Computed values

- strontium metasilicate (Pm-3m, no. 221): r2SCAN meta-GGA r2SCAN electronic dielectric constant 3.67
- Ba2N3P (Cmce, no. 64): r2SCAN meta-GGA depth of the in-gap state of the self-trapped hole 0.56 eV, EST(h⁺) 0.11 eV
- Pu2Al3Si4 (Cmce), (011) surface: r2SCAN meta-GGA vacuum work function 4.13 eV
- Zr2Al3 (Fdd2): r2SCAN meta-GGA ΔEf -0.57 eV atom⁻¹ [measured: formation enthalpy = -298 kJ/mol, or -0.6177 eV/atom (orthorhombic Al3Zr2 type (oF40), 298 K, solution calorimetry in liquid Al)]